Computed values

monoclinic ordered Ga0.25Al0.75N (Pm) (42% unlike-species pairs, Pm ordering) was studied in PBE, where its density equals 3.932 g cm⁻³ and its average nearest-neighbor distance equals 1.908 angstrom.
Within LAK, orthorhombic Bi2Sc3V3 (Amm2) (remark: doubtful: it includes the strain energy of another functional's geometry) is found to have a ΔH_f of 0.2 eV/atom.
Within PBE, NiAgAl3 (P3m1) (+3.6% biaxial strain in the (0001) plane, other dimensions held) is found to have a mean density of states in a window of roughly ±0.4 eV centred on E_F of 0.250 states/eV per atom, an E_strained − E_unstrained of 30.66 meV per atom and a mean in-plane stress σ_∥ (positive = tensile) of 7.942 GPa.
Within PBEsol, orthorhombic BaO7Pb2Zr (Imma) is found to have a V/N of 14 Å^3/atom.
hexagonal ReSiTi (P-62m) was studied in r2SCAN (remark: without LO-TO splitting), where its highest-frequency Γ mode without LO–TO splitting equals 483 1/cm.
Within PBE, cubic Co4HfMo (F-43m) (lattice fixed to that of TiMoCo4) is found to have a mean density of states in a window of roughly ±0.2 eV centred on E_F of 1.490 states/eV per atom.
rhombohedral N5Ti2VZr2 (R3m) was studied in PET-OMat-S (machine-learned potential), where its B_0 equals 249 GPa.
trigonal GeO4Ti (P312) ((0001) biaxial strain, ε = -0.5%) was studied in PBEsol, where its calculated E_g (direct) equals 4.080 eV.
Within PBE+U, tetragonal Ba2O6TiV (P4/mmm) is found to have a magnetic moment per atom of 0.1 μB/atom.
Measurements on Sn (diamond cubic (alpha-Sn), Fd-3m) find a highest zone-centre phonon of 198 cm⁻¹ (film, 300 K, Raman spectroscopy). alpha-Sn was studied in PET-OMAD-S (machine-learned potential) (remark: without LO-TO splitting), where its highest-frequency Γ mode without LO–TO splitting equals 183 1/cm.
Nd2SbO2 (I4/mmm) (-2% biaxial strain in the (110) plane) was studied in PBE, where its spin polarization ratio near the Fermi energy equals 90.99 % and its largest local magnetic moment (spin contribution) equals 2.877 μ_B.
Within PBE, tetragonal O3PV (P4mm) (external pressure of 5 GPa) is found to have a magnetic moment per atom of 0.2 μB/atom.